First-principles data

crystal & space group & method & remark & result & experimental value \\
\hline
La$_{4}$GeSe$_{3}$ & I4/mmm & r2SCAN+rVV10 & - & spectral reflectance R(λ) at 450 nm 27 %; spectral reflectance R(λ) at 550 nm 28 %; spectral reflectance R(λ) at 633 nm 28 %; spectral reflectance R(λ) at 650 nm 29 % & - \\
Sn$_{2}$Ni$_{3}$Ca & P6$_{3}$/mmc & DFT-r2SCAN & - & average Ca Bader charge 1.40 e; average Ni Bader charge -0.34 e; average Sn Bader charge -0.19 e & - \\
Ga$_{5}$Sc$_{3}$O$_{12}$ & Ia$\bar{3}$d & r2SCAN shifted to the HSE06 gap & - & direct absorption edge (α = 10 μm⁻¹) 6.18 eV; direct-transition absorption coefficient α(589 nm) 0.00 per μm; limiting efficiency of a 0.5-micrometre-thick solar cell based on the direct absorption spectrum 0.0 % & - \\
In$_{4}$I$_{4}$Br & C2/m & r2SCAN+rVV10 & - & cell volume per atom 38.6 Å^3/atom & - \\
NdPr$_{2}$Rb$_{3}$O$_{6}$ & C2/m & DFT-HSE06 & 4f levels left out & calculated electronic band gap 4.81 eV & - \\
Fe$_{2}$Tl$_{3}$S$_{4}$ & Pnma & DFT-r2SCAN & - & cell volume per atom 25.1 Å^3/atom & volume = 24.50 Å³/atom (diffraction) \\
AlLuO$_{3}$ & Cmcm & DFT-r2SCAN & - & density of states effective mass for electrons 0.40 m0; N$_{c}$ at 300 K 6.3e+18 per cm³; ΔE to next CB 1.36 eV; hole effective mass 1.3 m0; valence-band density-of-states effective mass 1.3 m0; valence-band effective DOS at 300 K 3.6e+19 per cm³ & - \\
HgBa$_{2}$O$_{2}$Br$_{2}$ & C2/m & r2SCAN+rVV10 & - & compression modulus 41 GPa & - \\